Simulation summary

monoclinic Zn5Se3STe [Cm], under biaxial strain of +2% in the (001) plane, other dimensions fixed
functional: evGW0@r2SCAN
calculated minimum direct energy gap: 2.326 eV

rhombohedral WZnCdMgO6 [R3]
functional: DD-RSH-CAM
calculated minimum direct energy gap: 5.548 eV

trigonal PtSn2S4Se2 [P3m1]
functional: HSE06+D3(BJ)
calculated minimum direct energy gap: 2.138 eV

LiNbO3-type magnesium titanium trioxide [R3c], uniaxial [0001] strain of -1.5%, laterally clamped
functional: DD-r2SCANH
calculated minimum direct energy gap: 5.790 eV
observed: unstrained MgTiO3 (R-3): band gap = 3.7 eV (298 K)

orthorhombic ordered GaP0.8Sb0.2 [Imm2]
functional: DD-r2SCANH
calculated minimum direct energy gap: 1.562 eV

orthorhombic strontium hafnium oxide (SrHfO3) [Cmcm], -1% biaxial strain parallel to (001)
functional: TASK
calculated minimum direct energy gap: 5.326 eV
observed: SrHfO3 (Pnma): band gap = 6.1 eV (film, spectroscopic ellipsometry)

YSH [P-6m2], +1.6% biaxial strain in the (11-20) plane, other dimensions held
functional: DD-r2SCANH
calculated minimum direct energy gap: 3.296 eV

tetragonal ordered In0.5Al0.5N [I-42d], -1.5% axial strain in the [001] direction
functional: BEEF-vdW
calculated minimum direct energy gap: 1.328 eV
observed: In0.5Al0.5N (alloy, wurtzite, P63mc): optical gap = 2.56 eV (film, sputtered on sapphire, degenerate n-type 10^20-10^21 cm-3, Burstein-Moss shifted)

tetragonal AgBSnO4 [I-4]
functional: PBEsol
calculated minimum direct energy gap: 0.947 eV

rhombohedral Al2ZnGeO6 [R3]
functional: HSE06
calculated minimum direct energy gap: 5.601 eV

trigonal YAsO2S [P3m1]
functional: PBEsol
calculated minimum direct energy gap: 2.534 eV

trigonal AlIn3P2As2 [P3m1], uniaxial [1-100] strain of -4.5%, laterally clamped
functional: r2SCAN
calculated minimum direct energy gap: 0.788 eV

hexagonal NbCsS2 [P-6m2]
functional: HSE06
calculated minimum direct energy gap: 1.251 eV

LiVO3 [Cm]
functional: PBEsol+U
calculated minimum direct energy gap: 3.160 eV
observed: LiVO3 (C2/c): band gap = 3.1 eV (powder, 295 K, diffuse reflectance)

tetragonal ordered BaSe0.75Te0.25 [I4/mmm], -0.5% axial strain in the [110] direction
functional: PBEsol
calculated minimum direct energy gap: 1.675 eV

monoclinic Ge2BiSbSe5 [Cm]
functional: HSE06
calculated minimum direct energy gap: 0.511 eV

Ba2GaTaO6 [Fm-3m]
functional: TASK
calculated minimum direct energy gap: 5.026 eV

tetragonal PoAlGaS4 [I-4]
functional: LDA
calculated minimum direct energy gap: 1.933 eV

tetragonal ZnLiRbO2 [I-4m2]
functional: mBJ
calculated minimum direct energy gap: 4.161 eV

orthorhombic Al3Ga5Sb4As4 [Amm2]
functional: B1WC
calculated minimum direct energy gap: 0.928 eV

hexagonal CaSiTeO6 [P-6c2], +1.5% axial strain in the [0001] direction
functional: HSE06
calculated minimum direct energy gap: 5.636 eV

tetragonal Al2InN3 [I-4m2], uniaxial [110] strain of +3%, laterally clamped
functional: DD-r2SCANH
calculated minimum direct energy gap: 3.191 eV

trigonal Ga3In3As2Sb4 [P3m1]
functional: r2SCANh+SOC
calculated minimum direct energy gap: 0.471 eV

cubic lanthanum orthoniobate (LaNbO4) [F-43m]
functional: DD-r2SCANH
calculated minimum direct energy gap: 8.544 eV
observed: LaNbO4 (monoclinic fergusonite, C2/c): band gap = 4.35 eV (powder, UV-vis diffuse reflectance)

orthorhombic SnSi5C6 [Pmm2]
functional: r2SCAN
calculated minimum direct energy gap: 1.299 eV

orthorhombic PtCs2I2Br2 [Pmm2]
functional: HSE06
calculated minimum direct energy gap: 2.802 eV
hole conductivity effective mass (directional harmonic mean): 2.943 mₑ

tetragonal SnHf3O8 [I-42m], +1.2% biaxial strain parallel to (001)
functional: PBEsol
calculated minimum direct energy gap: 3.555 eV

AgBS2 [P21]
functional: GW (G0W0 from HSE06)
calculated minimum direct energy gap: 2.583 eV

rhombohedral ordered Mg0.5Cd0.5S [R3m], -0.5% axial strain in the [0001] direction
functional: B1WC
calculated minimum direct energy gap: 2.869 eV

tetragonal magnesium tin nitride (MgSnN2) [I-42d], -2% axial strain in the [100] direction
functional: HSE06
calculated minimum direct energy gap: 2.148 eV
observed: unstrained MgSnN2 (alloy, Fm-3m): band gap = 2.3 eV

tetragonal ZnMg6O7 [I4/mmm], +2.4% biaxial strain parallel to (110)
functional: TASK
calculated minimum direct energy gap: 5.319 eV

trigonal BiCdBaH [P3m1]
functional: DD-RSH-CAM
calculated minimum direct energy gap: 0.891 eV